| Crystal | Symmetry | Case | Method | Remark | Result | expt. |
|---|---|---|---|---|---|---|
| Ti6CN5 | Cmmm | V(Ti)^{0} (site 4 of 4), 24-atom cell, from the pure elements | DFT (r2SCAN) | doubtful: it includes the strain energy of another functional's geometry | formation energy 4.6 eV | - |
| BaPd2As2 (barium palladium arsenide) | P2/m | Ba(i)^{0}, 30-atom cell, from the pure elements | rSCAN | doubtful: it includes the strain energy of another functional's geometry | formation energy 2.4 eV | - |
| Ca2In2SbAs | Pm | - | DFT (PBE) | doubtful: it includes the strain energy of another functional's geometry | energy of mixing from CaInSb and CaInAs in the R3m structure 8.365 meV/atom | - |
| Te3MoO12 | P4/mmm | - | MACE-MPA-0 (machine-learned potential) | - | bulk modulus 152 GPa | - |
| Ba3CaRu2O9 (barium calcium ruthenium oxide) | P-3m1 | V(Ba)^{0} (site 1 of 2), 30-atom cell, from the pure elements | DFT (r2SCAN) | doubtful: it includes the strain energy of another functional's geometry | formation energy 7.2 eV | - |
| Ba2NbTiO6 | P4/mmm | Ta substituting for Ti, 1 in 4 | DFT (PBEsol) | - | substitution energy 1.0 eV | - |
| Pb2HfTiO6 (lead hafnium titanium oxide) | I4mm | - | DFT (PBEsol) | - | calculated widest gap near the Fermi level 2.112 eV; calculated gap between filled and empty levels 2.112 eV | - |
| white tin (elemental tin) | - | - | PET-OMat-S (machine-learned potential) | - | volume 28 Å³ per atom | volume = 27.05 Å³/atom (diffraction) |